First-principles data

HSE06 predicts that the (001) surface plane of Ti-Ta-Nb compound TiTa2Nb6 (C2/m, No. 12) (20.1 Å slab) has a calculated band gap of 0.0 eV. HISS gives the (100) surface plane of YAgS2 (yttrium silver sulfide) (C2, No. 5) (13.3 Å slab) an electron affinity (EA) of 4.0 eV. HISS gives Sc6AsS5 (C2/m, No. 12) a near-Fermi-level density of states (DOS, window half-width ≈ 0.4 eV) of 0.372 states/eV per atom. HISS gives the (11-20) surface plane of Ti6GaC (titanium gallium carbide) (R-3, No. 148) (3.9 Å slab) a vacuum work function of 3.4 eV. MS-B86bl predicts that a Hf substitutional on Nb in cubic Laves phase NbCo2 (on 1 of 8 sublattice sites) (remark: doubtful: the cells may be in different spin or electronic states, so their differences needn't come from the stated change) has a near-Fermi-level density of states (DOS, window half-width ≈ 0.4 eV) of 1.056 states/eV per atom and a total magnetic moment per cell of 22.58 μB. HSE06 predicts that a neutral H interstitial in Mo2S3Te (Pmm2) (24-atom cell) has a calculated highest occupied to lowest unoccupied eigenvalue gap of 0.000 eV. HSE06+D3(BJ) predicts that a neutral Se vacancy (site 4 of 4) in Sc2GeSe4 (R3m) (28-atom cell) has a calculated largest energy gap near the Fermi level of 0.493 eV and a calculated highest occupied to lowest unoccupied eigenvalue gap of 0.493 eV. HSE06 gives the (001) surface plane of Sc-Zn-Sn compound ScZnSn (Pnma, No. 62) (12.3 Å slab) a vacuum work function of 4.3 eV. PBEsol predicts that a F substitutional on O (site 2 of 3) in Ni3V2O8 (nickel orthovanadate) (Cmce, No. 64) (on 1 of 16 sublattice sites) has a calculated largest energy gap near the Fermi level of 0.203 eV and a calculated highest occupied to lowest unoccupied eigenvalue gap of 0.000 eV. Experiment gives undoped Ni3V2O8 (Kagome staircase, Cmce) a band gap of 2.29 eV (single crystal, 300 K, optical absorption). PET-MAD-S 1.6 (machine-learned potential) predicts that Mg2HgZnTe4 (magnesium mercury zinc telluride) (P3m1, No. 156) has a bulk modulus B0 of 38 GPa. B3PW91 gives a neutral missing Cd atom (site 2 of 4) in Cd2ZnSSe2 (Pm, No. 6) (calculated in a cell of 48 atoms) (remark: doubtful: the k-mesh, or the interpolation on it, may be too coarse) a calculated largest energy gap near the Fermi level of 1.215 eV, a total magnetic moment per cell of 2 μB and a largest on-site spin moment of 0.293 μB. PBEsol gives the (11-20) surface plane of RaAs2O6 (P-31m, No. 162) (9.9 Å slab) (remark: doubtful: the cell isn't fully relaxed) an electron affinity (EA) of 4.0 eV. WC gives BeAg2SiTe2Se2 (C2, No. 5) (remark: doubtful: it includes the strain energy of another functional's geometry) a ΔH_mix relative to BeAg2SiTe4 (I-4) and BeAg2SiSe4 (I-4) of 14.96 meV atom⁻¹. LDA gives Ni substituting for Fe (next to 3 Fe and 5 Si) in Fe11Si5 (Pm-3m) (1 in 22) a near-Fermi-level density of states (DOS, window half-width ≈ 0.4 eV) of 0.839 states/eV per atom, a DOS spin polarization near EF of 20.89 %, a total magnetic moment per cell of 25.24 μB and a largest on-site spin moment of 2.457 μB. HSE06 predicts that the (001) surface plane of Ag-Cu-In compound Ag2CuIn4 (C2/m, No. 12) (10.8 Å slab) (remark: doubtful: it includes the strain energy of another functional's geometry) has a γ_surf of 0.6 J m⁻². HSE06 predicts that the (11-20) surface plane of ULa2O6 (uranium lanthanum oxide) (P-3m1, No. 164) (3.9 Å slab) has a calculated band gap of 3.9 eV.